Computed values

Compound  Symmetry  Case  Functional  Result  measured
CaMgS2  P4/mmm, No. 123  at the lattice parameters of SrMgS2  revTPSS  calculated band gap Eg 2.03 eV  -
Y3Si6N11  P4bm, No. 100  -1% axial strain in the [001] direction  PBE  directionally averaged hole effective mass (harmonic mean) 1.627 mₑ; energy difference ΔE with respect to the unstrained lattice 1.156 meV/atom; axial stress under uniaxial loading (tensile positive) -2.897 GPa  -
Hf2ZrN2  R3m, No. 160  -  SevenNet-0 (machine-learned potential)  E_f -1.48 eV atom⁻¹  -
FeCoPtNi  Pmm2, No. 25  +1.6% axial strain in the [010] direction  vdW-DF-C09  N(E) within ~0.2 eV of EF 1.032 states/eV per atom; Fermi-surface average of vF 2.755 10⁵ m/s; degree of spin polarisation around EF -60.63 %; max. atomic spin moment ms 2.723 μ_B  -
Ge2Bi2S2Te3  Cm, No. 8  -  PBE  directionally averaged hole effective mass (harmonic mean) 0.492 mₑ  -
SrHf7  Pmm2, No. 25  +1.5% isotropic strain within the (001) plane  PBEsol  first-shell Hf bond distance (max.) 3.374 Å; out-of-plane strain normal to (001) -1.047 %  -
AlB2As3  P3m1, No. 156  -  PBEsol  volume 16.5 Å³ per atom  -
Bi2Sb2Te3Se3  -  atomically thin sheet, biaxial in-plane strain ε = -1.6%  r²SCAN+D3(BJ)  calculated smallest valence-to-conduction band gap at the same k-point 0.964 eV  -
α-GeTe  -  at 4.5 GPa  r2SCAN  calculated band gap Eg 0.28 eV  GeTe (R3m) at ambient pressure: optical gap 0.8 eV (crystalline, approximate absorption edge, probably Burstein-shifted above the true gap)
MgPbS2  R3m, No. 160  -  r²SCAN+rVV10  directionally averaged hole effective mass (harmonic mean) 0.734 mₑ  -
WMoO6  P4/mmm, No. 123  P4/mmm configuration, 67% heteroatomic pairs  PBE  volume 14.0 Å³ per atom  -
wurtzite ZnO  -  -1.6% isotropic strain within the (0001) plane  Tersoff (force field)  frequency of the lowest Γ-point optical mode (negative values denote imaginary frequencies) -35.89 cm⁻¹  -
MoGeSi  Cm, No. 8  -  MACE-MPA-0 (machine-learned potential)  E_f -0.31 eV atom⁻¹  -
alpha-quartz SiO2  P3221  +2% biaxial strain in the (0001) plane  PBEsol  frequency of the lowest Γ-point optical mode (negative values denote imaginary frequencies) 107.3 cm⁻¹  -
InVS2Se2  Cm, No. 8  -  PBE+D3(BJ)  a-axis lattice constant 11.23 Å; b lattice parameter 3.629 Å; c-axis lattice parameter 6.618 Å; mass density 4.928 g/cc; ⟨dNN⟩ 2.434 Å; angle between the a and c axes of the conventional cell 104.3 deg  -
defect chalcopyrite HgGa2Se4  I-4, No. 82  -1.5% axial strain in the [001] direction  PBEsol  frequency of the lowest Γ-point optical mode (negative values denote imaginary frequencies) 49.45 cm⁻¹  -
Co2PtPd3Ni6  Pmm2, No. 25  -  MACE-MPA-0 (machine-learned potential)  bulk elastic modulus 196 GPa  -
Mg7V  I4/mmm  +2.4% biaxial strain in the (110) plane, other dimensions held  PBE  magnetization M 0.00 μB/atom  -
Ba2ScTaO6  P4/mmm  +1% biaxial strain in the (110) plane  revPBE  calculated smallest valence-to-conduction band gap at the same k-point 1.341 eV  unstrained Ba2ScTaO6 (Fm-3m): band gap 4.66 eV (powder, diffuse reflectance)
ZrSi3O8  Immm  -  r2SCAN  volume 9.1 Å³ per atom  -
open-framework Si (Si24)  -  -  revPBE  calculated band gap Eg 0.56 eV  band gap 1.29 eV (powder, optical absorption edge)
La2MnCoSi2  P-4m2, No. 115  -  PBE  N(E) within ~0.2 eV of EF 0.904 states/eV per atom; degree of spin polarisation around EF -38.28 %; max. atomic spin moment ms 1.020 μ_B  -
B4NP2As  Amm2, No. 38  at 8 GPa  GFN1-xTB (tight binding)  calculated smallest valence-to-conduction band gap at the same k-point 0.823 eV  -
Mn2CoNiSb2  R3m  +1.6% biaxial strain in the (11-20) plane, other dimensions held  PBE  max. atomic spin moment ms 3.562 μ_B; energy difference ΔE with respect to the unstrained lattice 6.508 meV/atom; mean in-plane stress σ∥ (positive = tensile) 3.767 GPa  -
ZrTiSi4  Pmmn, No. 59  -  r2SCAN  first-shell Si bond distance (max.) 2.822 Å  -
IrAgCdSn  P2_1, No. 4  -0.8% isotropic strain within the (100) plane  PET-OMAD-S (machine-learned potential)  energy difference ΔE with respect to the unstrained lattice 1.289 meV/atom; mean in-plane stress σ∥ (positive = tensile) -1.455 GPa  -
MgMnTe2  P-4m2, No. 115  +2.4% axial strain in the [001] direction  r²SCANh  magnetization M 0.00 μB/atom  -
chalcopyrite CuGaSe2  I-42d  at 1 GPa  PBEsol+U  calculated smallest valence-to-conduction band gap at the same k-point 0.777 eV  CuGaSe2 (chalcopyrite, I-42d) at ambient pressure: band gap 1.68 eV (300 K)
LiTiV2O6  Cm, No. 8  under biaxial strain of -2.4% in the (100) plane, other dimensions fixed  PBEsol  magnetization M 0.30 μB/atom  -
alpha-MnTe  -  +0.8% isotropic strain within the (0001) plane  PBE  max. atomic spin moment ms 4.002 μ_B; energy difference ΔE with respect to the unstrained lattice 0.642 meV/atom; mean in-plane stress σ∥ (positive = tensile) 0.602 GPa  unstrained MnTe (NiAs type, P63/mmc): ordered moment 5 μB (for Mn)
Al5GaAs6  P31m, No. 157  -  PBEsol  E_f -0.41 eV atom⁻¹  -
Mg5Se4Te  Imm2  -  PBEsol  directionally averaged hole effective mass (harmonic mean) 0.560 mₑ  -